DFT results

Calculations on Hf2O3Se (P21/c) with DFT-HSE06 yield a calculated band gap of 2.69 eV. With DFT-r2SCAN, we obtain for AcCoSi (210) (P213) (no spin) an E_vac − EF of 3.21 eV. With DFT-r2SCAN, we obtain for NaSrCaSiO4F (110) (Ima2) a surface energy of 0.84 J/m2. With DFT-r2SCAN, we obtain for Ba3Pd2 (100) (Pnnm) (remark: perhaps lowered by a distortion) a surface energy of 0.53 J/m2. With DFT-r2SCAN, we obtain for Mn4PtB4 (Immm) (element: Pt) a surface energy of the most stable facet and termination of 2.35 J/m2. Calculations on GeW19O60 (P1) with r2SCAN+U (remark: the magnetic order is undecided) yield a net magnetization of 0.03 μB/atom. In experiments on CF (phase not stated), the density is 2.7 g/cm³. Calculations on CF (polycarbon monofluoride) (P63mc) with r2SCAN+rVV10 yield a mass density of 3.22 g/cm^3, an energy above the lowest-energy combination of other phases of 310 meV/atom and an E_coh of 5.24 eV atom⁻¹. With r2SCAN+U+rVV10, we obtain for Co4(HPO2Cl)(H2PO2)3Cl4·4H2O (P1) a volume per atom of 12.1 Å³/atom. Calculations on ordered GeSe0.8S0.2 (Cm) with DFT-r2SCAN yield a net magnetization of 0.00 μB/atom. With r2SCAN+rVV10, we obtain for LaTa3W2MoS12 (P3) a volume per atom of 19.6 Å³/atom. As measured, SrSiN2 (P21/c) has an optical gap of 4.2 eV (roughly, at an unstated temperature). Calculations on SrSiN2 (I-42d) with DFT-HSE06 yield a calculated smallest direct gap of 4.79 eV and a calculated fundamental gap including spin–orbit effects of 4.61 eV. With DFT-PBEsol, we obtain for VSb2 (I4/mcm) a shear elastic modulus of 54 GPa and a Young's modulus of elasticity of 139 GPa.